Computed values

Task: estimate the DFT-PBE result for a (110) film of GaSb (about 13 Å thick, with As for the outermost Sb).
Answer: electron affinity 4.18 eV

Q: What does PET-MAD-S 1.6 (machine-learned potential) give for a neutral Mg-on-Ga antisite (Mg$_{\mathrm{Ga}}$) in MgGa$_{3}$ (No. 194) (24-atom cell, Mg-rich growth conditions)?
A: The defect formation energy is -0.51 eV.

Q: What does SevenNet-0 (machine-learned potential) give for SnPbS$_{2}$ (No. 123)?
A: The elastic Debye temperature is 208.4 K.

Q: What does DFT-PBEsol give for VCrSe$_{2}$ (No. 164) (remark: not the ground state)?
A: The volume is 16.6 Å³/atom.

Task: estimate the DFT-PBEsol result for a (010) slab of ZrGa2-type TiAl$_{2}$ (t$_{film}$ = 6.1 Å).
Answer: work function 4.31 eV

Task: estimate the DFT-r2SCAN result for Y substituting for Hf (Y$_{\mathrm{Hf}}$) in cubic Laves phase HfW$_{2}$ (1 of 8 replaced).
Answer: substitution energy 1.33 eV

Q: What does r2SCAN+rVV10 give for a (110) film of InAs (about 9 Å thick)?
A: The ionization energy is 5.16 eV.

Q: What does DFT-PBE give for a (001) slab of β-lithium sulfate (t$_{film}$ = 8.0 Å)?
A: The mean distance to the nearest neighbour is 1.609 Å, the distance between the film's outermost nuclei is 7.229 Å and the shortest distance between two atoms is 1.471 Å.

Task: estimate the PBEsol+D3(BJ) result for In$_{3}$GaTe$_{4}$ (No. 6).
Answer: calculated smallest direct gap 0.173 eV

Q: What does DFT-PBE give for KPb (No. 123)?
A: The volume is 36.2 Å³/atom.
When KPb (I41/acd) is measured, the volume is 39.21 Å³/atom (diffraction).

Task: estimate the SevenNet-0 (machine-learned potential) result for NaAg$_{3}$Li$_{4}$S$_{4}$ (No. 215).
Answer: transverse speed of sound in a polycrystal 1.891 km/s and elastic Debye temperature 238.6 K

Q: What does DFT-PBE give for a (0001) slab of InAl$_{3}$ (No. 194) (t$_{film}$ = 5.1 Å) (remark: doubtful)?
A: The density of states within about 0.2 eV of the Fermi level is 0.506 states/eV per atom.

Q: What does DFT-PBE give for a (11$\bar{2}$0) slab of CoPtSi$_{4}$ (No. 166) (t$_{film}$ = 3.9 Å)?
A: The mean distance to the nearest neighbour is 2.302 Å, the distance between the film's outermost nuclei is 2.027 Å and the shortest distance between two atoms is 2.257 Å.

Q: What does PBE+rVV10L give for TaSn4S10 (P-3m1)?
A: The density of states within about 0.4 eV of the Fermi level is 0.173 states/eV per atom.

Task: estimate the PBE+U result for neutral H at an interstitial site (H$_{\mathrm{i}}$) in Fe$_{2}$Se$_{3}$O$_{9}$ (No. 176) (28 atoms/cell) (remark: not the ground state).
Answer: net spin moment of the cell 19 μB and largest spin moment on one atom 4.195 μB

Task: estimate the PBE+rVV10L result for an ultrathin sheet of TiSnS$_{2}$Se$_{2}$ (No. 12) (1L).
Answer: work function 5.86 eV